Pd2Bi (Cmc21) by GGA-PBEsol → bulk modulus K 127 GPa
gold(III) chloride (P21/c, No. 14), at p = 2 GPa by r²SCAN+D3(BJ) → V/N 23.3 Å³/atom; vs expt.: AuCl3 (P21/c) at ambient pressure: volume 26.81 Å³/atom (diffraction)